Simulation summary

At the PET-MAD-S 1.6 (machine-learned potential) level, B2 LaMg [Pm-3m, No. 221] shows a bulk modulus K of 33 GPa.
According to r2SCAN meta-GGA, LaSnO [P4/nmm] has a bulk modulus K of 66 GPa.
At the DFT (PBEsol) level, trimanganese silicide [Pm-3m, No. 221] shows a bulk modulus K of 235 GPa.
At the vdW-DF-cx level, Cl2HTl [P2_1/m, No. 11] (remark: doubtful: it relaxed to a cell whose proportions differ from the given one's by over 8%) shows a bulk modulus K of 7 GPa.
At the SevenNet-l3i5 (machine-learned potential) level, AgInTe2 [Pca21] shows a bulk modulus K of 33 GPa. In experiments on AgInTe2 (I-42d), the bulk modulus is 34.01 GPa (powder).
According to MACE-MPA-0 (machine-learned potential), Ti3N4 [Pnma] has a bulk modulus K of 217 GPa. When Ti3N4 (I-43d) is measured, the bulk modulus is 290 GPa (X-ray P-V equation of state in a diamond anvil cell).
At the PET-OMat-S (machine-learned potential) level, Hf2TiAl3C2 [P3m1] shows a bulk modulus K of 116 GPa.
At the DFT (PBEsol) level, NaPb2RbSb2 [P3m1, No. 156] shows a bulk modulus K of 21 GPa.
According to r2SCAN meta-GGA, CrRh6Y [P4/mmm, No. 123] has a bulk modulus K of 213 GPa.
At the r2SCAN meta-GGA level, RhTi2V3 [R-3m, No. 166] shows a bulk modulus K of 185 GPa.
At the r2SCAN+D3(BJ) level, niobium disulfide [R-3m, No. 166] shows a bulk modulus K of 48 GPa. Experimentally, NbS2 (phase not stated) has a bulk modulus of 57 GPa.
According to PET-OMat-S (machine-learned potential), Fe2Ni5V [I4/mmm, No. 139] has a bulk modulus K of 176 GPa.
According to DFT (PBEsol), AlFe2Re [F-43m, No. 216] has a bulk modulus K of 226 GPa.
At the r2SCAN meta-GGA level, BaCa2CdInZn2 [R3m, No. 160] shows a bulk modulus K of 30 GPa.
According to DFT (PBEsol), HfNbSbZr [I4/mmm, No. 139] has a bulk modulus K of 133 GPa.
According to r2SCAN meta-GGA, NiMgAs [F-43m] has a bulk modulus K of 104 GPa.
At the MACE-MPA-0 (machine-learned potential) level, Ba5OP2Se [P4/mmm, No. 123] shows a bulk modulus K of 41 GPa.
At the DFT (PBEsol) level, Al3N4Sc [P-43m, No. 215] shows a bulk modulus K of 184 GPa.
At the MACE-MPA-0 (machine-learned potential) level, FeMn2MoO6 [R3, No. 146] shows a bulk modulus K of 108 GPa.
At the HSE06 hybrid DFT level, AgBa2CoN [P4/mmm, No. 123] shows a bulk modulus K of 59 GPa.
At the r2SCAN meta-GGA level, IrRu4Ag [P3m1] shows a bulk modulus K of 266 GPa.
According to r2SCAN meta-GGA, Ta2VSiC4 [P3m1] has a bulk modulus K of 216 GPa.
At the DFT (PBEsol) level, zirconium monosulfide [P6_3/mmc, No. 194] shows a bulk modulus K of 154 GPa.
At the SevenNet-l3i5 (machine-learned potential) level, GeSSnTe [R3m, No. 160] shows a bulk modulus K of 31 GPa.
According to DFT (PBEsol), CsGd4Rb3Te8 [R-3m, No. 166] has a bulk modulus K of 29 GPa.
At the MACE-MPA-0 (machine-learned potential) level, Cu2ScIn5P4S4 [I-42m] shows a bulk modulus K of 60 GPa.
At the r2SCAN meta-GGA level, MoNb7 [I4/mmm, No. 139] shows a bulk modulus K of 184 GPa.
At the PET-MAD-S 1.6 (machine-learned potential) level, CsCuF6Ge [P312, No. 149] shows a bulk modulus K of 31 GPa.
At the DFT (PBEsol) level, Mg2Sb2O7 [C2/m] shows a bulk modulus K of 90 GPa.
At the PET-OMat-S (machine-learned potential) level, Pb5S2Se2Te [R3m, No. 160] shows a bulk modulus K of 45 GPa.
At the DFT (PBEsol) level, InGaAl5N7 [R3m] shows a bulk modulus K of 186 GPa.
According to DFT (PBEsol), cubic perovskite barium titanate has a bulk modulus K of 180 GPa. Measurements on it find a bulk modulus of 200 GPa (cubic perovskite).